| Crystal | Space group | Case | measured | Theory | Calculated bandgap [eV] |
|---|---|---|---|---|---|
| Ni$_{3}$Sb (111) | Pm-3m | 6.4 Å film | - | DFT (LDA) | 0.0 |
| TlGaSe$_{2}$ | I4/mcm | - | TlGaSe2 (monoclinic, C2/c): band gap 1.95 eV (indirect) | GW (G₀W₀@PBE) | 1.1 |
| HgTeCl | P-1 | sheet, 1 layer | - | GW (G₀W₀@r2SCAN) | 3.0 |
| Ca$_{2}$Cu$_{2}$AsSb (11-20) | P-6m2 | 4.3 Å film | - | HSEsol | 1.5 |
| Hf$_{3}$AuCu$_{2}$Zn$_{3}$ (10-10) | P-62m | 6.0 Å film | - | r2SCAN+SOC | 0.0 |
| CrPdP (10-10) | P-62m | 5.5 Å film | - | DFT (PBEsol) | 0.0 |
| Li$_{2}$ZrO$_{3}$ (100) | Cmmm | 8.4 Å film | bulk Li2ZrO3 (C2/c): smallest direct gap 5.5 eV (powder, UV-vis diffuse reflectance) | hybrid DFT (HSE06) | 5.6 |
| LaIrIn2 | Cmcm | - | - | hybrid DFT (HSE06) | 0.0 |